Computed values

DFT-LDA predicts that Ge3C (R-3m) (+2.4% biaxial strain parallel to (0001)) has a DOS within ~0.2 eV of EF of 0.059 states/eV per atom, a strain energy of 12.01 meV per atom and a mean in-plane stress σ∥ (positive = tensile) of 4.923 GPa.

HSE06 hybrid DFT gives WO3 (Pbcm) a volume of 13.9 Å3/atom. As measured, WO3 (P21/c) has a volume of 13.24 Å³/atom (diffraction).